When the point defect Cr<sub>Sn</sub> in Cu3Au-type Ni<sub>3</sub>Sn (substituted fraction x = 1/8) is calculated with r2SCAN, the lattice constant a is 3.670 Å, the average distance from the dopant site to its 12 nearest neighbors is 2.536 Å and the volumetric strain based on volume per atom is -1.499 %.
We ran r2SCAN on Al3 C1 in R-3m and found that its lattice constant a is 3.052 Å and its unit-cell edge length c is 19.84 Å.
When Ag1 S3 Ta1 in Cmcm is calculated with r2SCAN, the lattice constant a is 3.387 Å, the lattice constant b is 14.14 Å and the unit-cell edge length c is 7.782 Å. In the lab, it shows a = 3.376, b = 14.061, c = 7.749 Å (diffraction, on the paper's own axes).
When MgRuCoGe in F-43m is calculated with r2SCAN, the lattice constant a is 5.914 Å, the mass per unit volume is 8.252 g/cc, the average nearest-neighbor distance ⟨d<sub>NN</sub>⟩ is 2.561 Å and the separation of the closest pair of atoms is 2.561 Å.
When Ge substituting for Ga (site 1 of 3) in La2Au3ZnGa4 in P-4m2 (1 in 16) is calculated with r2SCAN, the lattice constant a is 4.393 Å, the unit-cell edge length c is 10.66 Å, the average distance from the dopant site to its 4 nearest neighbors is 2.612 Å and the volumetric strain based on volume per atom is 0.087 %.
We ran r2SCAN on Pb substituting for In (next to 2 Ir) in SrIrIn4 in Pmma (1 in 16) and found that its lattice constant a is 8.698 Å, its lattice constant b is 4.383 Å, its unit-cell edge length c is 7.715 Å, its average distance from the dopant site to its 2 nearest neighbors is 2.648 Å and its volumetric strain based on volume per atom is 0.889 %.
We ran rVV10 on the point defect Al<sub>S</sub> (3-fold site) in As1 S2 Sb2 in C2/m (dopant: Al, 8.33%) and found that its lattice constant a is 11.18 Å, its lattice constant b is 4.064 Å, its unit-cell edge length c is 12.70 Å, its average distance from the dopant site to its 3 nearest neighbors is 2.796 Å and its volumetric strain based on volume per atom is 0.639 %.
When the point defect Br<sub>Te</sub> (3-fold site) in In3 Te4 in R-3m (substituted fraction x = 1/16) is calculated with r2SCAN+D3(BJ), the lattice constant a is 4.283 Å, the unit-cell edge length c is 40.80 Å, the average distance from the dopant site to its 3 nearest neighbors is 2.924 Å and the volumetric strain based on volume per atom is -0.212 %.
We ran r2SCAN on Al2 Fe3 Si1 in P-3m1 and found that its lattice constant a is 3.961 Å and its unit-cell edge length c is 4.862 Å.
When MgZnSe2 in Pna21 is calculated with HSE06, the lattice constant a is 7.139 Å, the lattice constant b is 8.265 Å, the unit-cell edge length c is 6.719 Å, the mass per unit volume is 4.149 g/cc, the average nearest-neighbor distance ⟨d<sub>NN</sub>⟩ is 2.496 Å and the separation of the closest pair of atoms is 2.470 Å.
When Pd substituting for Cu in UCuSb2 in P4/nmm (1 in 8) is calculated with PBEsol, the lattice constant a is 4.289 Å, the unit-cell edge length c is 9.355 Å, the average distance from the dopant site to its 4 nearest neighbors is 2.716 Å and the volumetric strain based on volume per atom is 0.400 %.
We ran PBEsol on Ti5Fe4Rh in P4/mmm and found that its lattice constant a is 2.939 Å, its unit-cell edge length c is 14.83 Å, its mass per unit volume is 7.331 g/cc, its average nearest-neighbor distance ⟨d<sub>NN</sub>⟩ is 2.533 Å and its separation of the closest pair of atoms is 2.510 Å.
When Nb1 S3 Se3 Sn2 in P3m1 is calculated with r2SCAN+D3(BJ), the lattice constant a is 3.638 Å and the unit-cell edge length c is 18.16 Å.
We ran PBEsol on C1 Fe3 Mg1 in Pm-3m and found that its lattice constant a is 3.771 Å.
We ran r2SCAN+D3(BJ) on Mo1 S3 Te1 W1 in Pm and found that its lattice constant a is 5.609 Å, its lattice constant b is 3.257 Å and its unit-cell edge length c is 13.13 Å.
We ran r2SCAN on the point defect Sn<sub>B</sub> (5-fold site) in B4 Mg1 in Pnma (substituted fraction x = 1/32) and found that its lattice constant a is 5.558 Å, its lattice constant b is 4.521 Å, its unit-cell edge length c is 7.534 Å, its average distance from the dopant site to its 5 nearest neighbors is 2.300 Å and its volumetric strain based on volume per atom is 6.526 %.